crystal	symmetry	method	volume [Å³ per atom]	experiment
C3Hf2Ta2	R-3m	r2SCAN	13.1	-
AlV	Cmmm	r2SCAN	14.5	-
Nb5Sb4	I4/m	PBEsol	20.7	volume = 21.02 Å³/atom (diffraction)
GeHg2Te4	I-4	r²SCAN+D4	32.9	-